Simulation summary

tetragonal CuZn2GaTe4 (I-42m, tetragonal) by r2SCAN+rVV10 => ΔEf -0.42 eV atom⁻¹
tetragonal EuOBr (P4/nmm, tetragonal) by DFT (r2SCAN) => ΔEf -2.69 eV atom⁻¹
MgGa2GeN4 (Pmn21) by DFT (r2SCAN) => ΔEf -0.69 eV atom⁻¹
BaMg4Si3 (P4/mmm) by r2SCAN+rVV10 => ΔEf -0.35 eV atom⁻¹
tetragonal Mg8Sn7GeAs16 (I-4, tetragonal) by HSEsol => ΔEf -0.37 eV atom⁻¹
monoclinic Li4Sr3Si2N6 (C2/m, monoclinic) by r2SCAN+rVV10 => ΔEf -1.12 eV atom⁻¹
beta-Zn2V2O7 (C2/m, monoclinic) by DFT (r2SCAN) => ΔEf -2.23 eV atom⁻¹
cubic ordered Mg2Sn0.0625Si0.9375 (Im-3m, cubic) by r2SCANh => ΔEf -0.21 eV atom⁻¹
rhombohedral Zr6ON (R32, rhombohedral) by DFT (PBEsol) => ΔEf -1.25 eV atom⁻¹
rhombohedral Sb4Te2S (R-3m, rhombohedral) by r2SCAN+D4 => ΔEf -0.12 eV atom⁻¹
triclinic Zn7Be8ReS16 (P1, triclinic) by DFT (r2SCAN) => ΔEf -0.91 eV atom⁻¹
cubic NiRhBe2 (Fm-3m, cubic) by DFT (r2SCAN) => ΔEf -0.60 eV atom⁻¹
hexagonal Ba3GaN3 (P63/m, hexagonal) by r2SCANh => ΔEf -0.68 eV atom⁻¹
Ti3SiC2 (P63/mmc) by DFT (r2SCAN) => ΔEf -0.93 eV atom⁻¹
CuMnO2 (C2/m) by r2SCAN+U+rVV10 => ΔEf -1.50 eV atom⁻¹
orthorhombic AuSc7Hf16N16 (Fmmm, orthorhombic) by DFT (r2SCAN) => ΔEf -1.48 eV atom⁻¹
monoclinic Be2Ge2As3P (C2, monoclinic) by r2SCAN+rVV10 => ΔEf -0.26 eV atom⁻¹
kosmochlor (NaCrSi2O6) by r2SCAN+U => ΔEf -2.83 eV atom⁻¹
monoclinic CaLaCrMoO6 (Pc, monoclinic) by hybrid DFT (HSE06) => ΔEf -2.72 eV atom⁻¹
cubic TiCo (Pm-3m, cubic), spin-restricted by r2SCAN+rVV10 => ΔEf -0.25 eV atom⁻¹ [expt.: TiCo (Pm-3m): formation enthalpy -82.6 kJ/mol, or -0.428 eV/atom (298 K, direct synthesis calorimetry)]
monoclinic Al2Si2O7 (C2/c, monoclinic) by DFT (r2SCAN) => ΔEf -3.15 eV atom⁻¹ [expt.: Al2Si2O7 (phase not stated): formation enthalpy -767.5 kcal/mol (298 K)]
monoclinic La2NiRuO6 (P21/c, monoclinic) by r2SCAN+U => ΔEf -2.60 eV atom⁻¹
monoclinic Cs3SnTe3 (C2/c, monoclinic) by r2SCAN+rVV10 => ΔEf -1.07 eV atom⁻¹
BiInO3 (Pna21) by r2SCANh => ΔEf -1.51 eV atom⁻¹